crystal & symmetry & case & method & remark & calculated E$_{g}$^dir [eV] & experiment \\
\hline
Mo$_{4}$SSe$_{5}$Te$_{2}$ & Pm, no. 6 & -2.25% uniaxial strain along [010] & PBE+D3(BJ) & - & 0.944 & - \\
anatase-type SnO$_{2}$ & I4$_{1}$/amd, no. 141 & - & AM05 & - & 1.530 & SnO2 (P42/mnm): band gap 3.6 eV (n-type) \\
W2SeTe3 & P3m1 & - & HSE06@PBE & - & 1.339 & - \\
Y6ScGaN8 & R-3m & - & HSE & - & 1.853 & - \\
Ba2ZrSnO6 & P4/mmm & +3.6% biaxial strain in the (110) plane & HSE06@PBE & - & 4.870 & unstrained BaZr0.5Sn0.5O3 (alloy, Pm-3m): band gap 4.2 eV (UV-vis diffuse reflectance at room temperature) \\
Ge3Si3N8 & Pm & +3% biaxial strain in the (100) plane & GGA-PBE & - & 2.701 & - \\
CdHgZnTe$_{3}$ & P3m1, no. 156 & -3.6% biaxial strain in the (0001) plane & GGA-PBEsol & doubtful: the gap is so narrow that the bands may be crossed or inverted & 0.021 & - \\
Mg3ZnS3Se & Pm & - & r²SCAN & - & 3.246 & - \\
4H-SiC & P63mc & -3.6% biaxial strain in the (0001) plane & HSE06@PBE & - & 4.233 & unstrained SiC (cubic, F-43m): smallest direct gap 6.0 eV (300 K) \\
ZrSSe & - & free-standing 2D crystal & HSE & - & 1.483 & - \\
YNbO$_{4}$ & P$\bar{4}$m2, no. 115 & - & SCAN & - & 2.477 & YNbO4 (monoclinic fergusonite, C2/c): band gap 4.56 eV (powder, 300 K, diffuse reflectance) \\
ScAl$_{2}$BN$_{4}$ & P3m1, no. 156 & on the lattice of GaAl2BN4 & HSE & - & 3.495 & - \\